Computed values

compound; symmetry; case; measured; method; remark; result
SiCO4; Cc; (010) surface, 11.7 Å film; -; PBE; -; EA 5.32 eV
BAlP2; R3m; -; -; HSE06; doubtful; "calculated largest gap near E_F 1.258 eV; calculated electronic gap between occupied and empty levels 1.258 eV"
KLiSnN2; P-4m2, tetragonal; substitutional In on the Sn site (In_Sn), 16.7% In; -; r2SCAN; -; "lattice parameter along the a axis 3.725 Å; lattice constant c 6.232 Å; average bond length at the dopant site (4 nearest neighbors) 2.167 Å; change in cell volume per atom 0.918 %"
β-Y2Si2O7; C2/m; (110) surface, 16.1 Å film; -; PBE; -; surface energy σ 0.93 J/m^2
ordered YbSe0.75S0.25; Pm-3m, cubic; -; -; PET-OMat-S (machine-learned potential); -; "polycrystalline shear wave velocity 1.793 km/s; Debye temperature derived from elastic moduli 214.7 K"
VCr3Te6; R-3, rhombohedral; -; -; PET-OMat-S (machine-learned potential); -; "elastic modulus C44 40.91 GPa; highest Γ-point phonon frequency of the simulation cell 225.6 cm-1; Poisson's ratio (Voigt–Reuss–Hill average) 0.211; longitudinal wave velocity of the polycrystalline aggregate 3.680 km/s; polycrystalline shear wave velocity 2.227 km/s; Debye temperature derived from elastic moduli 251.1 K"
TaNbN; P31m, trigonal; substitutional O on the N site (O_N) (site 1 of 2), 1 in 9; -; PBEsol; -; substitution energy E_sub -0.35 eV
LaYAl2O6; R32, rhombohedral; neutral vacancy on the Al sublattice (V_Al), 40-atom cell, from the pure elements; -; MACE-MPA-0+D3(BJ) (machine-learned potential); -; formation energy E_f 11.75 eV
Bi2LaFeO6; R3, rhombohedral; -; -; WC; doubtful: it includes the strain energy of another functional's geometry; ΔE_f -1.67 eV/atom
TiCrBr3Cl3; -; sheet; -; PBE; doubtful; EA 4.97 eV
ordered SnS1.5Se0.5; C2/m, monoclinic; sheet, 1 layer; -; TPSS; -; ionization potential (IP) 6.27 eV
β-germanium nitride; P63/m, hexagonal; (0001) slab, 6.2 Å film; -; PBEsol; -; ionization potential (IP) 6.27 eV
wurtzite magnesium oxide; P63mc, hexagonal; neutral Li interstitial defect (Li_i), 48-atom cell, O-rich; -; LDA; doubtful: it includes the strain energy of another functional's geometry; formation energy E_f 1.31 eV
CoPd; P-6m2, hexagonal; -; -; PBEsol; -; mean atomic volume 12.8 A^3/atom
SnSi4C2Ge3; Cm; (010) surface, 5.5 Å film; -; r2SCAN; doubtful: it includes the strain energy of another functional's geometry; surface energy σ 1.32 J/m^2
CoPtGe2; Pmn21, orthorhombic; (100) slab, 3.6 Å film; -; revPBE; -; WF 4.57 eV
Co4Pd3; C2/m, monoclinic; substitutional Cu on the Pd site (Cu_Pd) (site 2 of 2), 11.1% Cu; -; PBEsol; -; "net spin magnetization integrated over the cell 23.43 Bohr magnetons; maximum site-projected spin moment 1.831 Bohr magnetons"
BaSrTe4O12; Amm2, orthorhombic; -; -; PBEsol; -; ΔE_f -1.57 eV/atom
HgZnS2; P3m1; -; -; PBEsol; -; mean atomic volume 22.2 A^3/atom
Hf2Nb2Mo2C5; Cm, monoclinic; substitutional W on the Mo site (W_Mo) (site 2 of 2), 16.7% W; -; PBE; -; D(E) averaged from about 0.4 eV below to about 0.4 eV above E_F 0.347 states/eV per atom
MgTiB4; P6/mmm; -; -; LDA; -; bulk modulus 203 GPa
Ti4InC2Sb; P-6m2; (11-20) surface, 8.0 Å film; -; LDA; -; WF 3.97 eV
ClF3; Cmc21; -; ClF3 (P21/c): volume = 16.09 Å³/atom (diffraction); LDA; -; mean atomic volume 12.9 A^3/atom
LiAg2Br3; P2/m; Ni substituting for Ag (site 2 of 3), 1 in 8; -; WC; doubtful: the moment doesn't fit the electron count, so bands are partly filled on this k-mesh; "net spin magnetization integrated over the cell 1.111 Bohr magnetons; maximum site-projected spin moment 0.887 Bohr magnetons"